{"compound": "InB2As2Sb", "space_group": "No. 44", "method": "PBEsol", "calculated energy gap [eV]": 0.00}
{"compound": "α-Cr2Ti", "system": "under biaxial strain of -3% in the (001) plane", "method": "HSE06", "calculated energy gap [eV]": 0.00}
{"compound": "AuZn2Pt", "space_group": "No. 123", "method": "HSE06", "calculated energy gap [eV]": 0.00}
{"compound": "PbZn3S4", "space_group": "I-42m", "method": "GLLB-SC", "calculated energy gap [eV]": 2.19}
{"compound": "SrPd3Au2", "space_group": "Cmmm", "method": "PBEsol", "calculated energy gap [eV]": 0.00}
{"compound": "wurtzite InAs", "space_group": "P63mc", "system": "+1.6% uniaxial strain along [0001]", "method": "vdW-DF2", "calculated energy gap [eV]": 0.00, "experimental value": "InAs (wurtzite, P63mc): band gap = 0.44 eV (nanostructure, 300 K, polarized photocurrent spectroscopy)"}
{"compound": "NiVBaSb2", "space_group": "No. 119", "method": "r2SCAN+rVV10", "calculated energy gap [eV]": 0.00}
{"compound": "RuVW4", "space_group": "No. 123", "method": "HSE06", "calculated energy gap [eV]": 0.00}
{"compound": "2H-AlAgO2", "system": "+3% uniaxial deformation along [0001]", "method": "PBEsol+D3(BJ)", "calculated energy gap [eV]": 1.31, "experimental value": "AlAgO2 (Pna21): optical gap = 2.8 eV (give or take 0.1, at an unstated temperature, by diffuse reflectance, on a powder)"}
{"compound": "Rh2Ti", "space_group": "No. 65", "system": "(001) biaxial strain, ε∥ = +1%, ε⊥ = 0", "method": "PBEsol", "calculated energy gap [eV]": 0.00}
{"compound": "gamma-Ge3N4", "space_group": "Fd-3m", "system": "+1.5% uniaxial strain along [111]", "method": "HSE06", "calculated energy gap [eV]": 3.28}
{"compound": "SnAu4Ag", "space_group": "No. 216", "method": "TM", "calculated energy gap [eV]": 0.00}
{"compound": "Cr2MnMo3V6", "space_group": "No. 65", "method": "r2SCAN+rVV10", "calculated energy gap [eV]": 0.00}
{"compound": "Sc2GeO5", "space_group": "No. 36", "method": "HSE12", "calculated energy gap [eV]": 5.89}
{"compound": "ordered Mg0.8Zn0.2O", "space_group": "No. 166", "system": "(0001) biaxial strain, ε∥ = +1.6%, ε⊥ = 0", "method": "HSE06", "calculated energy gap [eV]": 5.08}
{"compound": "GaRuLa2Sb", "space_group": "No. 123", "method": "HISS", "calculated energy gap [eV]": 0.00}
{"compound": "Sr2BaSb2", "space_group": "No. 164", "method": "evGW@r2SCAN", "calculated energy gap [eV]": 1.30}
{"compound": "NiGa2S4", "space_group": "C2/m", "method": "HSE06", "calculated energy gap [eV]": 1.80, "experimental value": "NiGa2S4 (trigonal layered, P-3m1): optical gap = 1.5 eV (single crystal, reflectance with Kramers-Kronig analysis)"}
{"compound": "Al3As2Bi", "space_group": "No. 156", "method": "r2SCAN0", "calculated energy gap [eV]": 1.53}
{"compound": "InZrHf2", "space_group": "No. 123", "method": "r2SCAN", "calculated energy gap [eV]": 0.00}
{"compound": "K2TlAsCl6", "space_group": "R3", "system": "+1.6% biaxial strain in the (11-20) plane, other dimensions held", "method": "DD-RSH-CAM", "remark": "doubtful: the cells may differ in a second way, such as a distortion that only some of them made, so their differences needn't come from the stated change", "calculated energy gap [eV]": 4.44}
{"compound": "ZnHg2Se2Te", "space_group": "No. 119", "method": "PBEsol", "calculated energy gap [eV]": 0.00}
{"compound": "SrBi2O4", "space_group": "R-3m", "system": "+3% uniaxial strain along [11-20]", "method": "optB86b-vdW", "calculated energy gap [eV]": 2.28}
{"compound": "Ag2Au3Ni3", "space_group": "No. 42", "method": "r2SCAN", "calculated energy gap [eV]": 0.00}
{"compound": "ScLiI4", "space_group": "No. 10", "method": "HSE06+D3", "calculated energy gap [eV]": 2.59}
{"compound": "Sc2CS", "space_group": "No. 166", "system": "with the lattice vectors of Sc2NS", "method": "PBEsol", "calculated energy gap [eV]": 0.00}
{"compound": "Sc2BaAs2", "space_group": "No. 139", "method": "PBEsol", "calculated energy gap [eV]": 0.00}
{"compound": "MgCdHgCuO4", "space_group": "Cm", "method": "HSE06", "remark": "doubtful", "calculated energy gap [eV]": 1.05}
{"compound": "NiYB2", "space_group": "No. 38", "method": "SCAN+rVV10", "calculated energy gap [eV]": 0.00}
{"compound": "Al2AuAg3La2Mg2", "space_group": "No. 5", "method": "HSE06", "calculated energy gap [eV]": 0.00}
{"compound": "wolframite-type GaTaO4", "space_group": "P2/c", "system": "-2.4% biaxial strain in the (001) plane", "method": "HSE06", "calculated energy gap [eV]": 5.18, "experimental value": "unstrained GaTaO4 (P2/c): band gap = 4.61 eV (powder, diffuse reflectance)"}
{"compound": "TaHf2Se3Te3", "space_group": "No. 156", "method": "LDA", "calculated energy gap [eV]": 0.00}